First-principles data

HSE06@PBE predicts that ordered Cd0.5Mg0.5F2 [Cmmm] has a calculated band gap of 6.3 eV.
HSE06 hybrid DFT gives zinc-blende GaAs [F-43m] a calculated band gap of 1.4 eV. As measured, GaAs (F-43m) has a band gap of 1.4 eV (zincblende).
DFT (PBEsol) gives ordered Sn0.25Ge0.5Si0.25O2 [Cmm2] a calculated band gap of 1.7 eV.
GW (G0W0 from PBE) gives zinc-blende AlP [F-43m] a calculated band gap of 2.4 eV. In experiments on it, the band gap is 2.45 eV (300 K, indirect absorption edge).